DFT results

compound; symmetry; system; method; result; measured
CaAsH; P21/m; -; HSE06; "density 3.348 g/cm^3; average nearest-neighbor distance ⟨d_NN⟩ 1.894 angstrom; a 4.160 angstrom; lattice parameter b 4.546 angstrom; unit cell dimension c 6.142 angstrom; interaxial angle β in the conventional cell 97.83 deg"; -
MoRh2; P63/mmc, No. 194; -; r2SCAN; "density 11.51 g/cm^3; average nearest-neighbor distance ⟨d_NN⟩ 2.561 angstrom; a 4.320 angstrom; unit cell dimension c 5.389 angstrom; average of the 11 shortest interatomic distances from the Mo site 2.716 angstrom"; -
Ca2HfSnO6; C2/m; -; r2SCAN; "density 6.192 g/cm^3; average nearest-neighbor distance ⟨d_NN⟩ 2.110 angstrom; a 9.714 angstrom; lattice parameter b 5.683 angstrom; unit cell dimension c 5.624 angstrom; interaxial angle β in the conventional cell 125.1 deg"; -
B4TaZr; P6/mmm, No. 191; m/n superlattice, m = 1, n = 1; r2SCAN; "density 9.047 g/cm^3; average nearest-neighbor distance ⟨d_NN⟩ 2.032 angstrom; a 3.125 angstrom; unit cell dimension c 6.845 angstrom; average distance between Zr and its 12 nearest neighbours 2.534 angstrom; average distance between Ta and its 12 nearest neighbours 2.440 angstrom"; -
Pb4Se4TeZn; I4/m, No. 87; -; r2SCAN; "density 7.776 g/cm^3; average nearest-neighbor distance ⟨d_NN⟩ 2.827 angstrom; a 9.654 angstrom; unit cell dimension c 6.130 angstrom; average of the 6 shortest interatomic distances from the Zn site 2.829 angstrom"; -
Cl5IP3Rh3; P31m, No. 157; -; r²SCAN+D3(BJ); "density 4.659 g/cm^3; average nearest-neighbor distance ⟨d_NN⟩ 2.266 angstrom; a 6.041 angstrom; unit cell dimension c 7.960 angstrom; average Cl nearest-neighbor distance 2.345 angstrom; average I nearest-neighbor distance 2.387 angstrom"; -
Al3BMo8; P422, No. 89; -; r2SCAN; "density 8.196 g/cm^3; average nearest-neighbor distance ⟨d_NN⟩ 2.453 angstrom; a 5.941 angstrom; unit cell dimension c 4.933 angstrom; average of the 6 shortest interatomic distances from the Mo site 2.612 angstrom"; -
PdPt2V; P4/mmm, No. 123; -; r2SCAN; "density 15.46 g/cm^3; average nearest-neighbor distance ⟨d_NN⟩ 2.748 angstrom; average distance between Pt and its 12 nearest neighbours 2.750 angstrom; average distance between Pd and its 12 nearest neighbours 2.750 angstrom"; -
ordered Si1.5Ge0.5N2O; P1, No. 1; -; r2SCAN; "density 3.480 g/cm^3; average nearest-neighbor distance ⟨d_NN⟩ 1.688 angstrom; a 5.183 angstrom; lattice parameter b 5.378 angstrom; unit cell dimension c 5.638 angstrom; average distance between Ge and its 4 nearest neighbours 1.811 angstrom"; -
ZrAg2Au; I4/mmm; -; PBEsol; "density 11.81 g/cm^3; average nearest-neighbor distance ⟨d_NN⟩ 2.901 angstrom; a 4.217 angstrom; unit cell dimension c 7.969 angstrom; average of the 12 shortest interatomic distances from the Zr site 2.928 angstrom"; -
CPb2Si; P3m1, No. 156; -; PBEsol; "density 9.092 g/cm^3; average nearest-neighbor distance ⟨d_NN⟩ 2.403 angstrom; a 3.322 angstrom; unit cell dimension c 17.36 angstrom; mean distance between the Pb site and its first-shell neighbors 2.924 angstrom"; -
ordered Sn0.375Ge0.625; Cm, No. 8; -; r2SCAN; "density 5.479 g/cm^3; average nearest-neighbor distance ⟨d_NN⟩ 2.561 angstrom; a 15.80 angstrom; lattice parameter b 4.240 angstrom; unit cell dimension c 7.347 angstrom; interaxial angle β in the conventional cell 117.6 deg"; -
Ge2N2O; I4/mmm, No. 139; -; r2SCAN; "density 4.774 g/cm^3; average nearest-neighbor distance ⟨d_NN⟩ 1.829 angstrom; a 3.664 angstrom; unit cell dimension c 9.808 angstrom; average of the 5 shortest interatomic distances from the Ge site 1.921 angstrom"; -
Br5Rb2STa; I4mm, No. 107; -; r2SCAN; "density 4.413 g/cm^3; average nearest-neighbor distance ⟨d_NN⟩ 2.758 angstrom; a 7.379 angstrom; unit cell dimension c 10.83 angstrom; average of the 12 shortest interatomic distances from the Rb site 3.739 angstrom"; -
MnNiIrPt; Pmmm; -; r2SCAN; "density 15.56 g/cm^3; average nearest-neighbor distance ⟨d_NN⟩ 2.633 angstrom; a 3.630 angstrom; lattice parameter b 3.815 angstrom; unit cell dimension c 3.860 angstrom; average of the 12 shortest interatomic distances from the Mn site 2.665 angstrom"; -
Nb3Ta2Mo2; R-3m; -; r2SCAN; "density 11.48 g/cm^3; average nearest-neighbor distance ⟨d_NN⟩ 2.743 angstrom; a 4.606 angstrom; unit cell dimension c 19.67 angstrom; average of the 14 shortest interatomic distances from the Ta site 3.006 angstrom"; -
LiNi2Si; Fm-3m, No. 225; -; r2SCAN; "density 6.130 g/cm^3; average nearest-neighbor distance ⟨d_NN⟩ 2.376 angstrom; a 5.487 angstrom; average of the 8 shortest interatomic distances from the Ni site 2.376 angstrom"; -
In3Ir2Sc3; P-62m, No. 189; -; r2SCAN; "density 9.084 g/cm^3; average nearest-neighbor distance ⟨d_NN⟩ 2.832 angstrom; a 7.493 angstrom; unit cell dimension c 3.248 angstrom; average of the 12 shortest interatomic distances from the Sc site 3.034 angstrom"; -
Sc2ZnZr; P4/mmm, No. 123; -; PBEsol; "density 5.033 g/cm^3; average nearest-neighbor distance ⟨d_NN⟩ 2.946 angstrom; a 3.198 angstrom; unit cell dimension c 7.951 angstrom; average of the 12 shortest interatomic distances from the Zn site 2.985 angstrom"; -
AlMn2Pb; I4mm, No. 107; -; r2SCAN; "density 8.973 g/cm^3; average nearest-neighbor distance ⟨d_NN⟩ 2.538 angstrom; a 2.909 angstrom; unit cell dimension c 15.04 angstrom; average of the 10 shortest interatomic distances from the Pb site 2.912 angstrom"; -
scheelite lutetium orthoniobate; I41/a, No. 88; -; HSE06; "density 7.662 g/cm^3; average nearest-neighbor distance ⟨d_NN⟩ 1.936 angstrom; a 5.145 angstrom; unit cell dimension c 10.87 angstrom; average distance between Nb and its 4 nearest neighbours 1.863 angstrom"; -
ordered PbSnS1.5Te0.5; Pmmm, No. 47; -; r2SCAN; "density 6.584 g/cm^3; average nearest-neighbor distance ⟨d_NN⟩ 2.963 angstrom; a 4.251 angstrom; lattice parameter b 6.114 angstrom; unit cell dimension c 8.495 angstrom; average distance between S and its 6 nearest neighbours 2.997 angstrom"; -
FeB-type lanthanum monosilicide; -; -; r2SCAN; "density 5.361 g/cm^3; average nearest-neighbor distance ⟨d_NN⟩ 2.836 angstrom; a 8.498 angstrom; lattice parameter b 4.009 angstrom; unit cell dimension c 6.073 angstrom; average of the 7 shortest interatomic distances from the La site 3.216 angstrom"; density = 5.43 g/cm³ (X-ray), a = 8.38, b = 3.99, c = 6.02 Å (diffraction, on the paper's own axes)
Cd2SnPbPSb3; P1; -; r2SCAN; "density 5.929 g/cm^3; average nearest-neighbor distance ⟨d_NN⟩ 2.677 angstrom; a 6.407 angstrom; lattice parameter b 6.474 angstrom; unit cell dimension c 7.807 angstrom; average distance between Sn and its 4 nearest neighbours 2.762 angstrom"; -